Calculated properties

the scandium aluminum nitride ScAlN2 in P-3m1 was studied in PET-OMAD-S (machine-learned potential) (remark: without LO-TO splitting), where its highest zone-center phonon equals 738 cm-1.
Within optPBE-vdW, ilmenite CoMnO3 is found to have a formation energy of -1.59 eV/atom.
the titanium platinum germanide TiPtGe in P-62m was studied in PBEsol, where its density of states within about 0.2 eV of the Fermi level equals 0.561 states/eV per atom, its shear modulus (Hill average) equals 60.23 GPa, its Young's modulus (Hill average) equals 163.3 GPa, its elastic constant C11 equals 263.5 GPa, its elastic constant C12 equals 177.8 GPa and its elastic constant C13 equals 144.9 GPa.
Within GAM, the lithium calcium phosphide Li4CaP2 in R-3m is found to have a hole mass (harmonic mean over directions) of 0.439 m_e.
ScLa2Zn3 intermetallic in P4/mmm was studied in PET-MAD-S 1.6 (machine-learned potential), where its shear modulus (Hill average) equals 22.41 GPa, its Young's modulus (Hill average) equals 58.87 GPa, its elastic constant C11 equals 64.06 GPa, its elastic constant C12 equals 41.06 GPa, its elastic constant C13 equals 46.42 GPa and its elastic constant C33 equals 86.27 GPa.
wurtzite ZnO in P63mc (-3% biaxial strain in the (10-10) plane) was studied in r2SCAN, where its lowest optical phonon at the zone centre (negative if imaginary) equals 86.98 cm⁻¹.
TaMnIrNi in Pmmm was studied in MACE-MPA-0 (machine-learned potential), where its formation energy equals -0.40 eV/atom.
Within GW (G0W0 from HSE06), SiGe3Cl8 in Pm is found to have a theoretical band gap of 3.85 eV.
Within TPSSh, AgAuBInS4 in I-4 is found to have a theoretical band gap of 1.40 eV.
Within PBEsol, Ga2NSb in Pmc21 (at p = 2 GPa) is found to have a volume of 18.1 Å³/atom.
Zr2MoPt intermetallic in Fm-3m was studied in HSE06, where its density of states within about 0.2 eV of the Fermi level equals 0.330 states/eV per atom and its mean Fermi velocity equals 4.675 10⁵ m/s.
cubic perovskite BaNbO3 in Pm-3m was studied in r2SCAN, where its resistivity at 300 K equals 10.3 μΩ cm.
Within PBEsol, YSc5N6 in P-3m1 is found to have a volume of 11.7 Å³/atom.
Within BLYP, the scandium vanadium oxide Sc3VO6 in R3 (remark: doubtful: so small a gap may close between the k-points) is found to have a theoretical band gap of 0.08 eV.
Within MACE-MPA-0 (machine-learned potential), rutile-type iridium oxide (+2.25% shear, axes [100] and [001]) (remark: without LO-TO splitting) is found to have a highest zone-center phonon of 661 cm-1. Experiment gives unstrained IrO2 (rutile, P42/mnm) a highest zone-centre phonon of 752 cm⁻¹ (Raman scattering).
YZn2Ga intermetallic in Amm2 was studied in PBEsol, where its lowest optical phonon at the zone centre (negative if imaginary) equals 80.67 cm⁻¹, its electron-phonon coupling constant λ equals 0.327 and its electrons' mean free path at 300 K equals 7.873 nm.
Within PBEsol, Cs4SeTe in P4/mmm is found to have a lowest optical phonon at the zone centre (negative if imaginary) of 37.17 cm⁻¹, a mean electronic relative permittivity of 3.676 and a long-wavelength refractive index (mean over directions) of 1.917.
BGaNP in P3m1 (at p = 8 GPa) was studied in GLLB-SC, where its theoretical smallest direct gap equals 1.028 eV.
CsRb2LiF4 in Imm2 was studied in r2SCAN, where its volume equals 20.2 Å³/atom.
Within PBEsol, BrCl5MnRb2 in I4mm is found to have a formation energy of -1.47 eV/atom.
CoPd2Ni in P4/mmm was studied in LDA, where its density of states within about 0.2 eV of the Fermi level equals 1.453 states/eV per atom, its mean Fermi velocity equals 2.553 10⁵ m/s, its spin polarisation near the Fermi level equals -74.17 % and its largest spin moment on one atom equals 1.810 μB.
Within PBEsol, SrZn2Al2 intermetallic in P4/mmm is found to have a resistivity at 300 K of 11.2 μΩ cm.
Within r2SCAN, Cu2NiCo intermetallic in P4/mmm is found to have a magnetic moment of 0.68 μB/atom.
B2O6PtSr in R-3 was studied in PBEsol (remark: without LO-TO splitting), where its highest zone-center phonon equals 1263 cm-1.
Ba2Ag6AlGa3 intermetallic in P-6m2 was studied in HSE06, where its formation energy equals -0.20 eV/atom.
Within PET-OMAD-S (machine-learned potential), InGa4N2As3 in R3m (at 6 GPa) (remark: without LO-TO splitting) is found to have a highest zone-center phonon of 617 cm-1.
ZrTi2PdO in I4/mcm was studied in r2SCAN, where its volume equals 14.7 Å³/atom.
Within SOGGA11, chalcopyrite BCuSe2 (remark: without LO-TO splitting) is found to have a highest zone-center phonon of 592 cm-1.
MoCoP in P-62m was studied in PBEsol, where its formation energy equals -0.73 eV/atom.
Within PBEsol, O4SbSc in P21/c is found to have a volume of 11.9 Å³/atom.
Within PBEsol, AlSbTeZn in R3m (remark: doubtful) is found to have a mean electronic relative permittivity of 10.51, a mean lattice thermal conductivity at 300 K of 14.50 W/(m K), a lattice thermal conductivity across the c axis at 300 K of 14.71 W/(m K), a lattice thermal conductivity along the c axis at 300 K of 14.07 W/(m K), a mean lattice thermal conductivity at 300 K with a single isotope of each element of 14.90 W/(m K) and a long-wavelength refractive index (mean over directions) of 3.241.
Within PBEsol, Ca2SnTe3 in Immm is found to have a lattice constant a of 4.460 Å, a lattice constant b of 6.306 Å, a lattice constant c of 13.45 Å, a density of 5.107 g/cm³ and a mean distance to the nearest neighbour of 3.153 Å.